Calculated properties

Arsenic at the antimony position (11-fold site) in Li2Sb [P-62c] (1 out of 12) was studied in MACE-MPA-0 (machine-learned potential), where its energy of substitution equals -0.13 eV.

Within r²SCAN, SrP [P-62m] is found to have a cell length a of 8.077 Å and a lattice parameter c of 6.051 Å. Measurements on it find a = 8.04, c = 6.031 Å (diffraction).

Within r2SCAN+rVV10, Ni substituting for Pd (next to 4 Hf and 8 Pd) in HfPd6Al [P4/mmm] (1 in 24) is found to have an energy of substitution of 0.68 eV.

Within r²SCAN, Li substituting for Ag in SrAgZn2In [C2] (1 in 5) is found to have a cell length a of 6.265 Å, a lattice constant b of 11.57 Å, a lattice parameter c of 4.422 Å, an average distance from the dopant site to its 5 nearest neighbors of 2.725 Å and a ΔV_atom/V_atom of -0.033 %.

Within HSE06+D3, a sheet of W2S3Te [P2/m] (2 layers) is found to have a calculated E_gap of 1.84 eV.

Au substituting for Pt (next to 3 Ge, 5 Pt and 2 Si) in Pt6Ge3Si [C2/m] (1 in 18) was studied in LDA (VWN), where its density of electronic states g(E) within roughly 0.4 eV on either side of the Fermi level equals 0.350 states/eV per atom.

the InPt2Ca2(100) surface [C2/c] (thickness t = 19.3 Å) was studied in PBEsol, where its surface energy γ equals 1.12 J/m².

Within r²SCAN, the AlPtMg2(11-20) surface [P6_3/mmc] (thickness t = 10.9 Å) is found to have a work function Φ of 4.28 eV.

Within HSE06, the (100) surface of SrMg2PtSi [I4mm] (4.4 Å film) is found to have a work function Φ of 2.46 eV.

Within PET-OMat-S (machine-learned potential), nickel at the platinum position (4-fold site) in Al4AuPt3Y2 [P-4m2] (1 out of 12) is found to have an energy of substitution of 1.22 eV.

Within LDA, SnIn2Ag12 [I4/m] is found to have a calculated E_gap of 0.00 eV.

BiVLu2O8 [I-4] was studied in r²SCAN (remark: doubtful), where its harmonic mean of the directional hole effective masses equals 2.682 m_0.

Within HSE12, the bismuth sulphide(0001) surface [R-3c] (thickness t = 9.3 Å) is found to have a calculated smallest direct gap of 2.071 eV. Experimentally, Bi2S3 (Pnma) has a smallest direct gap of 1.7 eV (electrodeposited film).

Within HSE12s, the VLaN2(10-10) surface [P3_121] (thickness t = 11.2 Å) is found to have a calculated E_gap of 0.00 eV.

Within r²SCAN, Al3PtSr [Fmm2] is found to have a θD from the mean sound velocity of 320.9 K.

Cs3As2Cl9 [P-3m1] was studied in HISS, where its calculated largest spacing between adjacent energy levels near the Fermi level equals 3.795 eV and its calculated E_LUMO − E_HOMO equals 3.795 eV.

Al4ZnIr5 [P4/mmm] was studied in rev-vdW-DF2 (remark: doubtful: it includes the strain energy of another functional's geometry), where its ΔHf equals -0.76 eV atom⁻¹.

MgCs2Si [Cmcm] was studied in PBEsol+D3, where its atomic volume equals 39.3 Å^3/atom.

Within r2SCAN+D3(BJ), sulfur at the carbon position in Zr4CN3 [P4/mmm] (1 out of 4) is found to have an energy of substitution of 0.31 eV.

The (001) surface of Ag2SbF8 [C2/m] (8.8 Å film) was studied in BEEF-vdW, where its electron affinity equals 7.41 eV.

Within HSE06, MoV2HfO10 [Pmn2_1] is found to have a ΔHf of -2.53 eV atom⁻¹.

WIr2Co [Ama2] was studied in PBEsol, where its density of electronic states g(E) within roughly 0.4 eV on either side of the Fermi level equals 0.703 states/eV per atom, its spin polarisation near the Fermi level equals 1.06 % and its largest local spin magnetic moment μ_spin equals 0.225 μ_B.

A neutral copper-on-lanthanum antisite (12-fold site) in Cu3PdLa3 [Imm2] (35-atom cell, chemical potentials of the pure elements) was studied in PBEsol, where its ΔEf equals 3.05 eV.

A (001)-oriented film of CoBa2N2 (thickness t ≈ 13 Å (ordered-cell indices), C substitution at the outermost N sites) was studied in HSE06, where its calculated smallest direct gap equals 1.172 eV.

Within TM, a neutral Sb vacancy (next to 4 Ga) in InGa4AlSb6 [P2] (24-atom cell, from the pure elements) (remark: doubtful: it includes the strain energy of another functional's geometry) is found to have a ΔEf of 2.60 eV.

Rb2Pt3S4 [Fmmm] was studied in DD-RSH-CAM, where its calculated largest spacing between adjacent energy levels near the Fermi level equals 3.227 eV and its calculated E_LUMO − E_HOMO equals 3.227 eV.

Within PBEsol, the Al5NiRh2Ru2(110) surface [P4mm] (thickness t = 4.2 Å) is found to have a calculated E_gap of 0.00 eV.

A neutral arsenic monovacancy (site 2 of 5) in Al6As5Sb [Pm] (24-atom supercell) was studied in r²SCAN, where its average displacement of first-nearest-neighbor atoms away from the defect site equals -0.111 Å and its largest atomic shift in the host crystal equals 0.427 Å.

the TiCdNa2O4(100) surface [I-4] (thickness t = 12.7 Å) was studied in LDA, where its electron affinity equals 4.00 eV.

Lead at the tin position in Sn2La2Sr [P4/mbm] (1 out of 12) was studied in PBEsol, where its density of electronic states g(E) within roughly 0.4 eV on either side of the Fermi level equals 0.815 states/eV per atom.

Within r²SCAN, Sn2ZnHf6 [P-62m] is found to have a ΔHf of -0.33 eV atom⁻¹.

Within r2SCAN+D3(BJ)-ATM, an isolated sheet of V2ZrTe6 is found to have a density of electronic states g(E) within roughly 0.4 eV on either side of the Fermi level of 0.519 states/eV per atom, a spin polarisation near the Fermi level of 52.18 % and a largest local spin magnetic moment μ_spin of 1.802 μ_B.